WTeO₆ (space group R3̄, rhombohedral) by PET-OMAD-S (machine-learned potential) => volume per atom 12.4 Å3/atom
Hf₂HgN₂ (space group P4mm, tetragonal) by DFT (PBE) => volume per atom 19.3 Å3/atom
Y9Sc2InN12 (space group C2/m) by PET-OMat-S (machine-learned potential) => volume per atom 14.1 Å3/atom
CdZn₅S₆ (space group P3m1, trigonal), +3% (0001) biaxial strain by DFT (PBE) => volume per atom 22.0 Å3/atom
CuPt-ordered InGaAs₂ (space group R3m, rhombohedral), -0.5% (0001) biaxial strain by PET-OMAD-S (machine-learned potential) => volume per atom 25.3 Å3/atom
PdGeO₂ (space group R3̄m, rhombohedral) by DFT (PBEsol) => volume per atom 12.0 Å3/atom
GaAlSe₃ (space group Pmn2₁, orthorhombic) by DFT (PBE) => volume per atom 27.8 Å3/atom
MoReS₄ (space group P6̄m2, hexagonal) by PBE+D3(BJ) => volume per atom 17.0 Å3/atom
Ge3Si5 (space group Cmm2) by AM05 => volume per atom 21.1 Å3/atom
YTi₂Si₂Sb (space group P4mm, tetragonal), 2 GPa by MACE-MPA-0 (machine-learned potential) => volume per atom 19.2 Å3/atom
HTaO3 (space group R-3) by RPBE => volume per atom 11.6 Å3/atom
InGaSeTe (space group Fmmm) by MACE-MPA-0 (machine-learned potential) => volume per atom 29.6 Å3/atom
Nb (space group Im-3m), at 3 GPa by MACE-MPA-0 (machine-learned potential) => volume per atom 17.9 Å3/atom [experiment: Nb (Im-3m) at ambient pressure: volume = 17.98 Å³/atom (diffraction)]
CeB6 (space group Pm-3m) by revPBE+U => volume per atom 10.1 Å3/atom [experiment: volume = 10.12 Å³/atom (165 K, diffraction)]
Si₂Bi₂O (space group I4/mmm, tetragonal), 3 GPa by PET-MAD-S 1.6 (machine-learned potential) => volume per atom 28.8 Å3/atom
fct CoPt by MS2 => volume per atom 13.3 Å3/atom [experiment: volume = 13.34 Å³/atom (diffraction)]